DFT results

Formula	Symmetry	System	Method	Remark	Result	measured
In5Bi3	I4/mcm	+0.75% uniaxial strain along [110]	GGA-PBE	-	lattice constant a 8.453 Å; lattice constant c 13.27 Å; density 8.417 g/cm³; mean distance to the nearest neighbour 3.262 Å; shortest distance from In to its first shell of neighbours 3.212 Å; longest distance from In to its first shell of neighbours 3.924 Å	unstrained In5Bi3 (I4/mcm): a = 8.544, c = 12.68 Å (X-ray powder diffraction)
CoCu2F7V	Imma	-	PBE+U	-	lattice constant a 7.573 Å; lattice constant b 10.67 Å; lattice constant c 7.101 Å	-
monoclinic AlGaO3	C2/m	-	GGA-PBEsol	-	lattice constant a 12.11 Å; lattice constant b 3.000 Å; lattice constant c 5.718 Å; density 4.759 g/cm³; mean distance to the nearest neighbour 1.808 Å; β of the conventional cell 103.5 °	-
WMoSe4	-	sheet, +1.5% uniaxial strain in its plane, at right angles to a shortest lattice vector	GGA-PBE	-	lattice constant a 3.309 Å; lattice constant b 5.836 Å; mean distance to the nearest neighbour 2.544 Å; height between the outermost atoms 3.335 Å; shortest distance from W to its first shell of neighbours 2.546 Å; longest distance from W to its first shell of neighbours 2.552 Å	-
GaIn2P3	Cm	-1% biaxial strain parallel to (001)	LDA	-	lattice constant a 6.890 Å; lattice constant b 11.94 Å; lattice constant c 7.000 Å; density 4.789 g/cm³; mean distance to the nearest neighbour 2.403 Å; shortest distance from Ga to its first shell of neighbours 2.343 Å	-
NbO2	I41/amd	uniaxial [110] strain of -0.5%	r²SCAN	-	lattice constant a 4.009 Å; lattice constant c 8.807 Å; density 5.861 g/cm³; mean distance to the nearest neighbour 2.005 Å; shortest distance from O to its first shell of neighbours 2.005 Å; longest distance from O to its first shell of neighbours 2.152 Å	unstrained NbO2 (tetragonal, I41/a): density 5.9 g/cm³ (theoretical density)
Ag5CuSn2	Pm	-	LDA	-	lattice constant a 4.983 Å; lattice constant b 4.627 Å; lattice constant c 5.868 Å; density 10.31 g/cm³; mean distance to the nearest neighbour 2.815 Å; β of the conventional cell 90.35 °	-
β-MoSi2	P6222	-	GGA-PBEsol	-	lattice constant a 4.576 Å; lattice constant c 6.570 Å; density 6.359 g/cm³; mean distance to the nearest neighbour 2.553 Å	a = 4.59, c = 6.55 Å (β, hexagonal), density 6.32 g/cm³ (β, CrSi2 type)
Cr2MoN4W	P3m1	-	GGA-PBEsol	doubtful	lattice constant a 2.771 Å; lattice constant c 21.53 Å; density 10.20 g/cm³; mean distance to the nearest neighbour 2.063 Å	-
Na8Ni5O10	Cm	-	PBE+U	-	lattice constant a 8.350 Å; lattice constant b 13.87 Å; lattice constant c 5.685 Å; β of the conventional cell 111.8 °	-
CdMnSe2	C2/m	-	GGA-PBEsol	-	lattice constant a 14.37 Å; lattice constant b 3.868 Å; lattice constant c 6.763 Å; density 6.510 g/cm³; mean distance to the nearest neighbour 2.709 Å; β of the conventional cell 118.0 °	-
cinnabar (HgS)	P3121	-	GGA-PBEsol	doubtful	lattice constant a 4.108 Å; mean distance from the S site to its 4 nearest neighbours 2.696 Å	a = 4.142, c = 9.49 Å (cinnabar)